Calculated properties

CsCl-type iron monoaluminide; DFT (PBEsol); volume: 12 Å³ per atom [lab value: volume = 12.32 Å³/atom (diffraction)]
Cu4Sc3Si4 (space group Immm); GAM; volume: 14 Å³ per atom
ordered In0.5Al0.5P (space group P-4m2), +1% strain applied along the [001] axis; MACE-MPA-0 (machine-learned potential); volume: 24 Å³ per atom
Cu3V4LuO12 (space group Im-3); DFT (PBEsol) (remark: doubtful); volume: 9 Å³ per atom
GaCd2AgS4 (space group Pm); PET-MAD-S 1.6 (machine-learned potential); volume: 24 Å³ per atom [lab value: GaCd2AgS4 (Pmn21): volume = 23.30 Å³/atom (293 K, diffraction)]
SnTi3O8 (space group P2), -0.75% strain applied along the [100] axis; rigid-ion Morse (force field); volume: 11 Å³ per atom
RuGe2 (space group Cmce); PET-OMat-S (machine-learned potential); volume: 17 Å³ per atom
V3SnO8 (space group P2), +2.25% biaxial strain in the (100) plane; MACE-MPA-0 (machine-learned potential); volume: 11 Å³ per atom
Hf2ZrCo4Ge2Si2 (space group Immm); PET-OMat-S (machine-learned potential); volume: 14 Å³ per atom
TaZr5Ge4 (space group P4/m), +1% (001) biaxial strain; DFT (PBEsol); volume: 19 Å³ per atom
hcp aluminum, at a pressure of 5 GPa; SevenNet-0 (machine-learned potential); volume: 16 Å³ per atom [lab value: Al (Fm-3m) at ambient pressure: volume = 16.41 Å³/atom (diffraction)]
Zr3GeAs (space group Cmcm); DFT (r2SCAN); volume: 21 Å³ per atom
ZrW3S7Te (space group P3m1), at a pressure of 2 GPa; r2SCAN+D3(BJ); volume: 19 Å³ per atom
SrLi2Hg2P2 (space group R-3m); DFT (LDA); volume: 19 Å³ per atom
HgTi2Zr2 (space group Cmmm); hybrid DFT (HSE06); volume: 20 Å³ per atom
W8Nb (space group I4/mmm); DFT (r2SCAN); volume: 16 Å³ per atom